Zn3InGaO6 (R3m), +3.6% (0001) biaxial strain by mBJ → calculated band gap 2.7 eV; vs experiment: Zn3InGaO6 (amorphous): optical gap 2.95 eV (298 K, nominal target composition, film Zn content differs, Tauc plot)
In2S3 (R-3m), +1.5% biaxial strain parallel to (0001), zero out-of-plane strain by PET-OMat-S+D3(BJ) (machine-learned potential) → strain energy per atom 4.710 meV atom⁻¹, average in-plane stress (tensile positive) 2.156 GPa
InN, -3% (10-10) biaxial strain by PET-OMat-S (machine-learned potential) (remark: without LO-TO splitting) → highest Γ-point phonon frequency 563 cm⁻¹; vs experiment: InN (F-43m): highest zone-centre phonon 457 cm⁻¹ (film, Raman scattering)
ZnFe2Se4 (Fd-3m), no spin by LDA (remark: doubtful) → DOS near EF (about ±0.4 eV) 0.955 states/eV per atom